Calculated properties

compound, space group, system, experimental value, method, remark, result
Sn4Ge7Si, P3m1, +1.6% biaxial strain parallel to (0001), -, optB88-vdW, -, density of electronic states g(E) within roughly 0.4 eV on either side of the Fermi level 0.133 states/eV per atom
Zr5C3Si2, R-3m, -, -, LDA, -, elastic tensor component C44 140.8 GPa
potassium tritelluride, Pnma, +1.5% biaxial strain parallel to (001), "K2Te3 (Pnma): a = 15.952, b = 10.343, c = 4.645 Å (diffraction, on the paper's own axes)", PBEsol, -, cell parameter a 16.29 Å; length of lattice vector b 10.30 Å; lattice parameter c 4.373 Å; calculated density 4.174 g/cc; mean distance to the closest neighbouring atom 3.120 Å; shortest center-to-vertex distance in the K coordination polyhedron 3.508 Å
ordered Sn0.5Ge0.5, R3m, -, -, PBEsol, -, density of electronic states g(E) within roughly 0.2 eV on either side of the Fermi level 0.121 states/eV per atom
ZnTe, P63mc, -0.75% uniaxial strain along [11-20], unstrained ZnTe (phase not stated): hole mass 0.6 m_e (weighted average), PBE, -, hole effective mass m_h* harmonically averaged over directions 0.220 m_e; strain energy E_s 0.315 meV atom⁻¹; σ_uniaxial (tensile > 0) -0.460 GPa
Hf3SiO8, C2/m, -, -, HSE06, -, calculated direct band gap 4.321 eV
ordered Ge0.75Si0.25, C2/m, -3% biaxial strain parallel to (001), -, GFN1-xTB (tight binding), -, V/N 23 A^3/atom
SnGe2SeTe2, Imm2, +3.6% biaxial strain parallel to (001), -, MACE-MPA-0 (machine-learned potential), -, V/N 29 A^3/atom
MgLi2Sb, P4/mmm, lattice fixed to that of Li2MgBi, -, PBE, -, elastic tensor component C13 7.70 GPa; elastic tensor component C33 52.23 GPa; elastic tensor component C44 20.92 GPa; VRH Poisson's ratio 0.140; longitudinal sound velocity v_l (polycrystalline) 4.313 km s⁻¹; polycrystalline transverse sound velocity 2.792 km s⁻¹
ordered Sc0.25Ga0.25Al0.5N, Cm, -, -, HSE06, -, calculated E_gap 4.4 eV
wurtzite cuprous chloride, -, -3% biaxial strain parallel to (0001), unstrained CuCl (F-43m): band gap 3.4 eV (direct), LDA, -, calculated direct band gap 1.075 eV
lanthanum copper oxysulfide, P4/nmm, "ε_[110] = +1.5%, uniaxial", unstrained LaCuOS (P4/nmm): band gap 3.1 eV, HSEsol, -, calculated E_gap 2.8 eV
TiSnBa2O6, Fm-3m, +1% biaxial strain parallel to (001), -, rigid-ion Morse (force field), -, V/N 14 A^3/atom
ordered Sr0.5Ca0.5F2, R-3m, -, -, PET-OMAD-S (machine-learned potential), -, lowest zone-center optical phonon frequency (negative if imaginary) 117.1 1/cm
AlSi2NbO8, I-4m2, -, -, PBE, -, average electron effective mass 1.55 m_e
L12-ordered Ni3Co, -, -, "Ni3Co (alloy, Fm-3m): ordered moment 1.9 μB (for Co, neutron diffuse scattering)", PBEsol, -, density of electronic states g(E) within roughly 0.2 eV on either side of the Fermi level 1.522 states/eV per atom; avg. Fermi velocity v_F 2.323 10⁵ m/s; electron spin polarization in an energy window around E_F -79.71 %; highest spin moment of any atom 1.675 μB; energy difference ΔE with respect to the R-3m phase 18.42 meV atom⁻¹
ZnCaPI, R3m, -, -, PET-MAD-S 1.6+D3(BJ) (machine-learned potential), doubtful: it relaxed to a cell whose proportions differ from the given one's by over 8%, V/N 26 A^3/atom
In5Y3N8, Cmm2, lattice fixed to that of Y3Sc5N8, -, LDA, -, average electron effective mass 0.21 m_e
Co7Cu3, Amm2, +2% uniaxial strain along [010], -, PBEsol, -, V/N 11 A^3/atom
Al9Ir2, P2_1/c, "ε_[001] = -1.2%, uniaxial", unstrained Al9Ir2 (P21/c): volume 16.23 Å³/atom (diffraction), PBE, -, V/N 16 A^3/atom
manganese disulfide, Pnnm, "uniaxial strain ∥ [100]: +1.5%, transverse dimensions constant", -, r²SCAN, doubtful, density of electronic states g(E) within roughly 0.2 eV on either side of the Fermi level 0.205 states/eV per atom
ordered Ga0.2Al0.8Sb, Imm2, "ε_[010] = +1%, uniaxial", "Ga0.2Al0.8Sb (alloy, F-43m): band gap 1.49 eV (300 K, cast ingot, p-type 8.6e17 to 2.8e18 cm-3, optical)", PBEsol, -, calculated E_gap 0.9 eV
W2SeTe3, C2/m, -, -, rev-vdW-DF2, doubtful, average electron effective mass 0.47 m_e
Nb2CGe, R-3m, -, Nb2CGe (P63/mmc): density 7.7 g/cm³ (theoretical density from lattice parameters), r²SCAN, -, calculated density 7.701 g/cc; mean distance to the closest neighbouring atom 2.341 Å; cell parameter a 3.225 Å; lattice parameter c 19.43 Å; average of the 6 shortest interatomic distances from the Ge site 2.795 Å